Simulation summary

When tetragonal RbNi2As2 (rubidium nickel arsenide) in No. 139 is calculated with DFT (r2SCAN), the calculated density is 5.46 g/cc, the cohesion energy is 3.60 eV atom⁻¹ and the DOS(E_F) is 0.50 per eV per atom. We ran DFT (r2SCAN) on rhombohedral Mg4Ti3C2 (magnesium titanium carbide) in No. 166 and found that its formation energy per atom is -0.5 eV atom⁻¹. When Cs2PdF4 in I4/mmm is calculated with DD-r²SCANH with spin-orbit coupling, the minimum direct energy gap less the fundamental gap with the dielectric-dependent hybrid DD-r²SCANH is 0.00 eV. When L12 TaIr3 in No. 221 is calculated with DFT-PBE, the volume per atom is 15 Å3/atom. When it is measured, the volume is 14.67 Å³/atom (diffraction). We ran PBEsol on SiO2: α-quartz with 3 Ge and 1 O added, and 3 Si removed, in charge state −2, structure 19a4a7 and found that its E_rel (start = 0) is -0.95 eV. We ran r²SCAN+rVV10 on HgVO3 in P-1 and found that its total magnetic moment per atom is 0.0 Bohr magnetons per atom. When the HS-Si-Si(NH)-OCH3 dimer configuration at ε = −0.5% is calculated with r²SCAN ΔSCF with a full core hole, the O 1s CLS is -0.14 eV and the Si 2p core-level shift of the left atom is 0.55 eV. When trigonal CeThN3H in No. 156 is calculated with r²SCAN+rVV10, the calculated density is 8.53 g/cc and the cohesion energy is 5.97 eV atom⁻¹. When orthorhombic ScF3 (scandium trifluoride) in No. 62 is calculated with r²SCAN+rVV10, the energy gain upon hole self-trapping is 1.43 eV and the self-trapped hole level depth is 3.98 eV. We ran r²SCAN, harmonic on hexagonal Au-Be compound AuBe55 in No. 174 (element: Au) and found that its r2SCAN frequency of the lowest optical mode at Γ (negative values denote imaginary frequencies) is 128 1/cm, its r2SCAN frequency of the highest-lying Γ phonon before the LO-TO correction is 712 1/cm, its minimum r2SCAN phonon frequency at cell-doubling zone-boundary points (negative if imaginary) is 76 1/cm, its r2SCAN most negative phonon frequency (0 if no imaginary modes) is 0 1/cm, its r²SCAN maximum phonon frequency ω_max is 714 1/cm and its mean phonon wavenumber at the r²SCAN level is 498 1/cm. We ran r²SCAN+rVV10 on monoclinic ZrSnO4 (zirconium tin oxide) in No. 13 and found that its conduction-band density of states effective mass is 1.49 m₀, its electron effective mass in the lightest direction is 0.67 m₀, its heaviest principal electron mass is 1.56 m₀, its splitting between the lowest and next conduction bands at the conduction band minimum is 0.74 eV, its hole DOS mass is 4.39 m₀ and its lowest hole effective mass in any crystal direction is 2.24 m₀. When monoclinic U2Nb2O11 (uranium niobium oxide) in No. 12 is calculated with DFT (r2SCAN), the volume per atom is 14 Å3/atom.